Computed values

crystal  space group  case  functional  result  measured
ReOCN  P31m  -  r²SCAN  V/N 12.8 Å³ per atom  -
AlErF6  Imma  -  PBE  V/N 19.3 Å³ per atom  -
NiCoV  Imm2  non-spin-polarized  r²SCAN  ΔH_f -0.04 eV per atom  -
cubic PbCsBr3  -  -  r²SCAN  ion-clamped dielectric constant (r²SCAN) 4.29  -
CrK3O4  Pnma  -  r2SCAN+U  V/N 17.0 Å³ per atom  -
GaHg2AgF6  P-1  -  r²SCAN  ΔH_f -1.94 eV per atom  -
Cu3Ir2Os3  P-6m2  -  r²SCAN  incompressibility 282 GPa  -
ordered Cs0.5Na0.5BaI2  P2_1/c  -  HSE06  computed direct band gap 0.93 eV; computed band gap including spin-orbit coupling 0.80 eV  -
scheelite-type W2BiNaO8  I-4  pair: Bi Na  a learned potential  machine-learned potential energy difference, lowest competing ordering minus the given structure, in cells relaxed by that potential and not by DFT (smallest cells, or any size if clearly below that structure) -1 meV atom⁻¹  -
Cu2Li4Se3  P-3m1  -  r2SCANh  net magnetic moment μ 0.00 μB per atom  -
HgTlF3  Cmcm  -  HSE06  ΔH_f -1.61 eV per atom  -
PdNa2  I4/mcm  non-spin-polarized  PBE  ΔH_f -0.10 eV per atom  -
Al6CeLi3  P6/mmm  -  PBE  mass per unit volume 2.80 g/cm³; ΔE vs. competing phases 150 meV atom⁻¹; E_coh 3.10 eV per atom; N(E_F) 1.01 per eV per atom  -
TaAl2Zn2N5  Cmc2_1  -  HSE06  computed direct band gap 3.60 eV  -
SnNi2Hf2  Immm  -  r²SCAN  ΔH_f -0.43 eV per atom  -
Ga6Gd  P4/nbm  -  r²SCAN  mass per unit volume 7.17 g/cm³; ΔE vs. competing phases -16 meV atom⁻¹; E_coh 3.35 eV per atom; N(E_F) 0.14 per eV per atom  -
GaCuBr4  P-42c  -  rev-vdW-DF2  ΔH_f -0.64 eV per atom  -
GdCBr  C2/m  -  r2SCAN+rVV10  maximum atomic magnetic moment μ_max 6.91 μB; magnetic polarization J 0.00 T; magnitude of the spin polarisation P at the Fermi energy 0.0 %; energy by which FM order is favored over the best competing order -10 meV per magnetic atom  -
ClF2  P-1  -  r2SCAN+rVV10  ΔH_f -0.62 eV per atom  -
VCs2F6  Cmcm  -  r²SCAN  net magnetic moment μ 0.11 μB per atom  -
Li4H2B4O9  C2  -  r2SCAN+rVV10  V/N 7.2 Å³ per atom  -
CsCl-type HgMn  -  -  PBE  V/N 18.0 Å³ per atom  volume 18.21 Å³/atom (diffraction)
GaMn2La2Ge3  I-4m2  -  r²SCAN  ΔH_f -0.71 eV per atom  -
Cd3AsSe4I  P6_3mc  -  HSE06  computed direct band gap 2.88 eV  -
B2 InY  -  -  r²SCAN  mass per unit volume 6.39 g/cm³; ΔE vs. competing phases 18 meV atom⁻¹; E_coh 3.86 eV per atom; N(E_F) 0.46 per eV per atom  -
FeVF6  R-3  transition: Curie  r2SCAN+U fit to orders, Monte Carlo  Curie temperature from exchange parameters fitted to energies of magnetic configurations 151 K  -
Ta2Mo2O11  R-3m  -  r²SCAN  net magnetic moment μ 0.00 μB per atom  -
Fe4KO7  P312  element: K  the filling of voids (a learned potential's choice of filling)  potassium uptake in atoms per formula unit 1  -
CrF2  P2_1/c  double counting: following, kelvin: 600  PBEsol+DMFT at 600 K  share of the density of states projected onto magnetic ions at the poorer gap edge in dynamical mean-field theory (0 if there is no gap or a wide band sets it) 91 %  -
Zn5Au3Ir  I4mm  -  r²SCAN  mass per unit volume 13.69 g/cm³; E_coh 2.95 eV per atom; N(E_F) 0.22 per eV per atom  -
Li3As  Fm-3m  -  HSE06  computed direct band gap 3.29 eV; mass per unit volume 2.82 g/cm³  Li3As (hexagonal, P63/mmc): density 2.42 g/cm³ (calculated from crystal structure)
IrAgF7  C2/m  -  r²SCAN  maximum atomic magnetic moment μ_max 0.87 μB; magnetic polarization J 0.15 T; energy by which FM order is favored over the best competing order 0.0 meV per magnetic atom  -